First-principles data

Compound  Space group  Case  Method  Average volume per atom [A^3/atom]  observed
hafnium germanate  I4_1/amd  -  PBEsol  11.5  HfGeO4 (I41/a): volume = 10.34 Å³/atom (diffraction)
SrPtO3  Imma  -2% biaxial strain in the (100) plane  HSE06  12.0  -
Mo3Nb4Ta2W3  I4/mmm  -  r2SCAN+SOC  16.7  -
wurtsalt N2ZnZr  -  -  LDA  11.6  -
TaNb3Se2  P4mm  +3% biaxial strain in the (001) plane  r2SCAN+D3(BJ)  19.4  -
MgHf3N4  Pm-3m  -  r2SCAN  11.3  -
Na3Sr3AsSb2  P-62m  -  r2SCAN+D4+SOC  30.2  -
Al7Pt  Fmmm  -  r2SCAN  15.3  -